Calculated properties

| Formula | Space group | System | Functional | Remark | Result | experimental value |
|---|---|---|---|---|---|---|
| HgReO3 | Pm-3m | In(Re) center, 1 in 8 | PBEsol | - | electronic density of states near the Fermi level (within about 0.4 eV) 0.513 states/eV per atom | - |
| InGaAlAs3 | P3m1 | S substituting for As (next to 1 Ga and 3 In), 1 in 12 | PBEsol | - | lattice constant a 4.116 Å; unit-cell parameter c 10.08 Å; average bond length at the dopant site (4 nearest neighbors) 2.571 Å; relative change in volume per atom 0.109 % | - |
| α-MoB2 | P6/mmm | - | PET-MAD-S 1.6 (machine-learned potential) | - | ΔH_f -0.3 eV per atom | formation enthalpy -96.2 kJ/mol (hexagonal, 298 K) |
| Sb2Se2Te | R-3m | two-dimensional (2D) nanosheet, 1 layer | r2SCAN+D4 | - | energy of cleavage 0.3 J m-2 | - |
| MoSeTe | P-3m1 | sheet, 1 layer | rev-vdW-DF2 | - | calculated energy band gap 1.3 eV | - |
| TaNbP2 | Pc | - | PBEsol | - | ΔH_f -1.1 eV per atom | - |
| face-centered cubic ruthenium(110) surface | - | 8.1 Å film | PBE | - | WF 4.3 eV | Ru (P63/mmc): work function 4.73 eV (contact potential difference) |
| Ga2AlPAs2(11-20) surface | P3m1 | 6.0 Å film | PET-OMAD-S (machine-learned potential) | - | specific surface energy 0.8 J m-2 | - |
| MgPb3Se4 | R-3m | Pb(i)[0] center, 32-atom cell, from the pure elements | SevenNet-l3i5 (machine-learned potential) | - | defect formation enthalpy ΔH_f 2.5 eV | - |
| ordered Mo0.75W0.25Se3 | P4 | - | PBE | - | calculated energy band gap 0.2 eV | - |
| Y2GeI2 | R-3m | I(i)[0] center, 35-atom cell | PBE+D3(BJ) | - | greatest distance moved by any host atom 2.478 Å | - |
| YGe2NbO8 | I-4 | In(Ge) center (site 1 of 2), 1 in 4 | SCAN | - | total magnetic moment per cell 1 Bohr magnetons; largest atomic spin magnetic moment 0.139 Bohr magnetons | - |
| kesterite-type CZTSe | - | - | PBE | - | lattice constant a 5.776 Å; unit-cell parameter c 11.51 Å | a = 5.68, c = 11.36 Å |
| ordered Sb2S1.5Te1.5 | P-1 | - | HSE06 | doubtful: the step to a band edge, which was taken from another method's bands, may not hold here | calculated occupied-unoccupied gap 0.000 eV | - |
| BaAl2 | Fd-3m | V(Ba)[0] center, 24-atom cell | r²SCAN | - | average displacement of first-nearest-neighbor atoms away from the defect site -0.040 Å; greatest distance moved by any host atom 0.158 Å | - |
| SrPd2BiP(110) surface | I4mm | 4.4 Å film | optB88-vdW | - | electronic density of states near the Fermi level (within about 0.2 eV) 0.536 states/eV per atom | - |
| FeCoPt2 | Cmmm | - | MACE-MPA-0 (machine-learned potential) | - | bulk modulus B 220 GPa | - |
| silicon disulfide(001) surface | Pa-3 | 11.4 Å film | PBEsol | doubtful: the cells may differ in a second way, such as a distortion that only some of them made, so their differences needn't come from the stated change | calculated minimum vertical band gap 2.087 eV | - |
| TiNbRh5Cu2Al5 | P4mm | - | r²SCAN | - | electronic density of states near the Fermi level (within about 0.4 eV) 0.428 states/eV per atom | - |
| zinc-blende cadmium oxide(110) surface | - | 7.2 Å film | PBE+D3 | - | VBM depth below vacuum 5.7 eV | - |
| Mg4P2Se | P4/mmm | Te substituting for Se, 1 in 4 | r²SCAN | - | substitution energy 1.5 eV | - |
| Mo3S4Se2 | - | V(Mo)[0] center (next to 3 S and 3 Se) in a sheet, 27-atom cell, from the pure elements | LDA | doubtful: it includes the strain energy of another functional's geometry | defect formation enthalpy ΔH_f 6.8 eV | - |
| BiSb3STe5 | Cm | two-dimensional (2D) nanosheet, 2 layers | PBE+D3(BJ) | - | energy of cleavage 0.6 J m-2 | - |
| rock-salt lanthanum monoselenide | Fm-3m | P(Se) center, 1 in 16 | PBE | - | substitution energy 0.4 eV | - |
| InGa3PBi3 | R3m | - | PET-OMAD-S (machine-learned potential) | - | volume 30 Å3/atom | - |
| ordered In0.5Al0.5N | R3m | O(N) center (next to 1 Al and 3 In), 1 in 14 | SevenNet-l3i5 (machine-learned potential) | - | substitution energy -2.8 eV | - |
| wurtzite indium antimonide(11-20) surface | - | 7.0 Å film | PBE | - | specific surface energy 0.3 J m-2 | - |
| TiHfCN | R3m | - | PBEsol | - | electronic density of states near the Fermi level (within about 0.4 eV) 0.288 states/eV per atom | - |
| WMo2(10-10) surface | P-3m1 | 3.8 Å film | EAM (force field) | - | specific surface energy 2.6 J m-2 | - |
| Pb3SSeTe(11-20) surface | P3m1 | 6.6 Å film | HSE06 | - | VBM depth below vacuum 5.0 eV | - |
| tetragonal Fe2B | I4/mcm | (101) surface, 4.8 Å film | PBEsol | - | average nearest-neighbor distance 2.042 Å; z_max − z_min of the slab's atomic positions 3.577 Å; minimum distance between any two atoms 1.981 Å | - |
| yttrium niobate | P2/c | - | PBE | - | calculated energy band gap 3.4 eV | YNbO4 (monoclinic fergusonite, C2/c): band gap 4.56 eV (powder, 300 K, diffuse reflectance) |